Calculated properties

Cr₂HgO₄ (#141) by HSE → computed direct band gap 3.336 eV, maximum local spin moment 2.481 Bohr magnetons; vs measured: Cr2HgO4 (Fd-3m): ordered moment 1.74 μB (for Cr, assuming a single magnetic phase, at a low temperature, by neutron diffraction, on a polycrystal)
Gd2S3-type Y2O3 (Pnma), +0.8% biaxial strain in the (001) plane by HSE → computed direct band gap 4.283 eV; vs measured: unstrained Y2O3 (cubic, Ia-3): band gap 5.6 eV
S₂Sb (#12), -3% biaxial strain in the (001) plane by HSE06+D3(BJ) → computed direct band gap 2.179 eV
Nb₂O₅ (#12), +3% shear strain between [001] and [010] by r²SCAN → computed direct band gap 3.111 eV; vs measured: unstrained Nb2O5 (orthorhombic, Pbam): band gap 3.5 eV